fluorite MgF2 (Fm-3m)
functional: revPBE+D3(BJ)
average volume per atom: 10.5 Å³ per atom
measured: MgF2 (P42/mnm): volume 10.73 Å³/atom (diffraction)